mBEEF gives TiV4W in F-43m a DOS within ~0.4 eV of E_F of 1.357 states/eV per atom. HSE06 gives Ba replacing Sr (BaSr) in Sr₄As₂Te in Fd-3m (doped with 3.12% barium) a theoretical widest DOS gap near the Fermi level E_F of 1.861 eV and a theoretical electronic gap between occupied and empty levels of 1.861 eV. GW (G0W0 from PBEsol) predicts that TlGaO2 in Ima2 has a theoretical minimum vertical band gap of 3.512 eV. PBEsol predicts that a neutral Ne interstitial defect (Neᵢ) in magnesium metavanadate in C2/m (supercell size: 54 atoms, reference: pure elements) has a formation energy E_f of 0.2 eV. N12-SX predicts that Cs₃La₃TeS₅ in Cm (remark: doubtful: it includes the strain energy of another functional's geometry) has an alloy formation enthalpy from the R-3m parent compounds CsLaS₂ and CsLaTe₂ of 16.74 meV per atom. PBEsol+DMFT gives the (010) facet of Pt₅NiGeSi₂ in Amm2 (5.8 Å thick) a largest long-lived d-shell local moment in the paramagnetic state of 0.106 μ_B, a maximum equal-time d-shell moment of 0.997 μ_B and a quasi-particle mass in units of the bare band mass of 1.138. HSE06 predicts that the (100) facet of ordered Ga₀.₈Al₀.₂P₀.₈As₀.₂ in I-4m2 (5.8 Å thick) has a conduction band minimum below the vacuum level of 4.8 eV. PBEsol gives Au3Sn2Ge2 in C2/m (remark: doubtful: it relaxed to a cell whose proportions differ from the given one's by over 8%) a mean atomic volume of 21 Å³ per atom. PBEsol predicts that a neutral Mn-on-Ni antisite (site 1 of 5) in VMnNi14 in P4/mmm (32-atom cell) has an avg. 1NN radial relaxation around the defect (+ outward, − inward) of 0.008 angstrom and a maximum displacement of a host atom from its unrelaxed position of 0.017 angstrom. HISS gives a (11-20)-oriented slab of SrAgCu (roughly 11 angstroms thick) a work function of 3.1 eV. r2SCAN+D3(BJ) gives RuRh₂Ga₃ in P4/mmm a DOS within ~0.2 eV of E_F of 0.259 states/eV per atom. MACE-MPA-0 (machine-learned potential) gives W replacing Pu (WPu) in PuGe₃ in P4/mmm (1 in every 8 substituted) a ΔE_sub of 3.9 eV. MS-B86bl predicts that neutral Sc on the In site (ScIn) in Sc₃Pt₄In in R-3m (supercell size: 32 atoms, reference: pure elements) (remark: doubtful: it includes the strain energy of another functional's geometry) has a formation energy E_f of -1.2 eV. r2SCAN gives the (010) facet of Rb₄Hg₂O in C2/m (6.3 Å thick) a DOS within ~0.2 eV of E_F of 0.596 states/eV per atom. In the lab, Al2SiO5 (Pnma) shows a band gap of 9.1 eV (single crystal, XPS valence edge plus core-level electron energy loss onset). r2SCAN gives Al2SiO5 in Cmcm a theoretical band-gap energy of 6.6 eV. TM predicts that the neutral Co vacancy (VCo) (next to 8 Co, 1 Mo and 3 Ta) in Ta₂MoCo₉ in P-3m1 (36 atoms/cell) has a DOS within ~0.4 eV of E_F of 0.866 states/eV per atom.